Calculated properties

PBE+D3 gives tetragonal CsPb2Br5 a heat of formation of -1.2 eV per atom. rVV10 gives chalcopyrite copper indium disulfide (space group #122) a heat of formation of -0.5 eV per atom. When it is measured, the formation enthalpy is -0.5744 eV/atom. PBE0 gives RbPb2Br5 (space group I4/mcm) a heat of formation of -1.3 eV per atom. vdW-DF2 gives CaSiN2 (space group Pbca) a heat of formation of -1.3 eV per atom. DFT-PBE predicts that uranium diarsenide (UAs2) (space group #129) has a heat of formation of -0.7 eV per atom. Experiment gives UAs2 (P4/nmm) a formation enthalpy of -251 kJ/mol (298 K). DFT-HSE06 predicts that L12 LiAl3 has a heat of formation of -0.1 eV per atom. r2SCAN+D3 gives beryllium sulphate (BeSO4) (space group #82) a heat of formation of -2.0 eV per atom. Experiment gives BeSO4 (I-4) a formation enthalpy of -288.05 kcal/mol (α, 298 K). HSEsol predicts that Na3Si17 (space group Fd-3m) has a heat of formation of 0.0 eV per atom. HSE06+D3 gives galenobismutite (PbBi2S4) a heat of formation of -0.5 eV per atom. DFT-HSE06 predicts that aluminium molybdate (Al2Mo3O12) (space group #14) has a heat of formation of -2.3 eV per atom. HSE06+D3 gives Na7Co2O6 (space group #15) a heat of formation of -1.5 eV per atom. PET-OMATPES (a learned potential that was trained on r2SCAN), at its own relaxed structure and not DFT's gives full-Heusler Ru2MnSi a heat of formation of -0.6 eV per atom. vdW-DF3-opt2 predicts that BaHgSe2 (space group #26) has a heat of formation of -1.2 eV per atom. B3LYP gives yttrium gallium garnet (YGG) a heat of formation of -2.8 eV per atom. DFT-PBEsol predicts that α-KYbW has a heat of formation of -2.5 eV per atom. revPBE gives Ba2B6O9(OH)4 (space group #4) a heat of formation of -2.1 eV per atom.